formula & symmetry & system & experimental value & method & result \\
\hline
As$_2$Br$_3$Cs$_3$F$_6$ & P321 & - & - & r2SCAN+rVV10 & formation energy per atom -2.15 eV per atom \\
K$_2$Mn$_2$O$_6$Te & C2/m & - & - & r2SCAN+U & largest atomic magnetic moment 4.26 Bohr magnetons; saturation magnetization 0.00 T; magnetic energy difference ΔE = E$_{other}$ − E$_{FM}$ (lowest-energy other order) -21.2 meV per magnetic atom \\
AsKSn & P6$_3$mc & - & volume = 31.21 Å³/atom (diffraction) & DFT-r2SCAN & mean atomic volume 31.6 Å³ per atom \\
CoGe$_2$O$_7$Sr$_2$ & P$\bar{4}$2$_1$m & - & ordered moment = 2.81 μB (for Co, 2.5 K, neutron powder diffraction), saturation moment per atom = 0.275 μB (in a saturating field, along c, 1.4 K, pulsed-field magnetization) & DFT-r2SCAN & largest atomic magnetic moment 2.44 Bohr magnetons; saturation magnetization 0.00 T; magnetic energy difference ΔE = E$_{other}$ − E$_{FM}$ (lowest-energy other order) -5 meV per magnetic atom \\
NiMnVO4 & Imma & - & - & r2SCAN+U & formation energy per atom -2.02 eV per atom \\
LiFeO2 & I-42d & - & LiFeO2 (alloy, Fm-3m): formation enthalpy = -750.7 kJ/mol (solution calorimetry) & DFT-HSE06 & formation energy per atom -1.94 eV per atom \\
CoHHfSi & P4/nmm & - & - & DFT-r2SCAN & elastic shear modulus 122 GPa; modulus of elasticity 301 GPa \\
Bi$_2$O$_5$Tc & C2/m & - & - & DFT-HSE06 & computed band gap 2.55 eV \\
Rb2O2 & Immm & gap: G0W0, wavelength: 589, thickness: 500 & - & r2SCAN+rVV10 with independent particles and G0W0's gap, at long wavelengths & static refractive index in the independent-particle approximation 1.58; long-wavelength birefringence in the independent-particle approximation 0.110 \\
MnO$_5$V$_2$ & P$\bar{1}$ & - & - & r2SCAN+U & largest atomic magnetic moment 3.94 Bohr magnetons; saturation magnetization 0.97 T; magnetic energy difference ΔE = E$_{other}$ − E$_{FM}$ (lowest-energy other order) 20 meV per magnetic atom \\
thallium bismuth diselenide (TlBiSe$_2$) & R$\bar{3}$m & - & - & DFT-HSE06 & mean atomic volume 30.2 Å³ per atom \\
CrN$_4$NbZr$_2$ & P4/mmm & - & - & DFT-r2SCAN & largest atomic magnetic moment 2.93 Bohr magnetons; saturation magnetization 0.42 T; absolute spin polarisation at the Fermi level 3 %; magnetic energy difference ΔE = E$_{other}$ − E$_{FM}$ (lowest-energy other order) 91 meV per magnetic atom \\
Ba$_2$HfO$_6$Pb & Fm$\bar{3}$m & - & - & DFT-HSE06 & computed E$_g$^dir 4.07 eV; ρ 8.37 g/cm3; decomposition energy (negative if stable) 0 meV atom⁻¹ \\
CuK$_2$Te$_4$Zn & I$\bar{4}$m2 & - & - & DFT-r2SCAN & computed band gap 0.00 eV \\
double perovskite Ba$_2$NaO$_6$Re & - & - & - & DFT-r2SCAN & ρ 6.74 g/cm3; decomposition energy (negative if stable) -99 meV atom⁻¹; cohesive energy per atom 5.52 eV per atom \\
cobaltous iodide (CoI$_2$) & I$\bar{4}$2d & - & - & r2SCAN+U+rVV10 & maximum altermagnetic spin splitting 0.19 eV; altermagnetic (AM) stabilisation energy ΔE = min(E$_{non}$-AM) − min(E$_{AM}$) 7.2 meV per magnetic atom \\
Ta2ReOs & Fm-3m & - & - & DFT-r2SCAN & incompressibility 305 GPa \\
caesium hexafluorozirconate (Cs$_2$ZrF$_6$) & P$\bar{3}$m1 & - & - & DFT-r2SCAN & computed E$_g$^dir 7.71 eV \\
zinc pyrosulfate (ZnS$_2$O$_7$) & C2 & - & - & DFT-HSE06 & formation energy per atom -1.36 eV per atom \\
BaCu$_2$Se$_3$Zn & P4$_2$/mmc & - & - & r2SCAN+rVV10 & formation energy per atom -0.84 eV per atom \\
Bi$_2$CdSe$_4$ & C2/m & - & - & G0W0 with spin-orbit coupling & computed band gap 1.20 eV \\
FeO$_6$Y$_3$ & Cmc2$_1$ & - & - & DFT-r2SCAN & mean atomic volume 13.3 Å³ per atom \\
yttrium oxide iodide (YOI) & P4/nmm & - & - & r2SCAN+rVV10 & mean atomic volume 23.6 Å³ per atom \\
Ag$_2$AsS$_4$Tl & I222 & - & - & r2SCAN+rVV10 & ρ 5.61 g/cm3; decomposition energy (negative if stable) 2 meV atom⁻¹; cohesive energy per atom 3.23 eV per atom \\
CsIrSe$_2$ & R$\bar{3}$m & - & - & DFT-PBE & ρ 7.72 g/cm3; decomposition energy (negative if stable) 39 meV atom⁻¹; cohesive energy per atom 3.90 eV per atom \\
Cs$_2$Se$_9$Sn$_4$ & C2 & - & - & DFT-r2SCAN & total magnetic moment per atom 0.00 Bohr magnetons per atom \\
BCCo$_2$O$_6$ & P$\bar{1}$ & - & - & DFT-r2SCAN & largest atomic magnetic moment 2.78 Bohr magnetons; saturation magnetization 0.00 T; absolute spin polarisation at the Fermi level 0.0 %; magnetic energy difference ΔE = E$_{other}$ − E$_{FM}$ (lowest-energy other order) -8 meV per magnetic atom \\
B$_2$IrRh & P$\bar{6}$m2 & - & - & DFT-r2SCAN & decomposition energy (negative if stable) 96 meV atom⁻¹; density of states at the Fermi level 0.43 per eV per atom \\
CaF$_8$LiPa & I$\bar{4}$ & - & - & DFT-HSE06 & computed band gap 6.50 eV \\
NbRhSn & P6$_3$/mmc & - & NbRhSn (F-43m): volume = 19.21 Å³/atom (diffraction) & DFT-PBE & mean atomic volume 17.5 Å³ per atom \\
K$_2$Na$_3$Te$_3$ & I4/m & - & - & r2SCAN+rVV10 & ρ 3.49 g/cm3; decomposition energy (negative if stable) 40 meV atom⁻¹; cohesive energy per atom 2.68 eV per atom \\
silver indium disulfide (AgInS$_2$) & R$\bar{3}$m & - & - & DD-RSH-CAM with spin-orbit coupling & computed minimum direct energy gap less the fundamental gap with the dielectric-dependent range-separated hybrid DD-RSH-CAM 0.00 eV \\